Computed values

[PBEsol] CrB-type VB (Cmcm): resistivity ρ at 300 K = 9.1 micro-ohm cm; vs observed: resistivity 35 μΩ cm (CrB type)
[PBEsol] AlB2-type scandium diboride, strained +0.75% in shear between [11-20] and [1-100]: resistivity ρ at 300 K = 7.8 micro-ohm cm; vs observed: unstrained ScB2 (P6/mmm): resistivity 15 μΩ cm (295 K)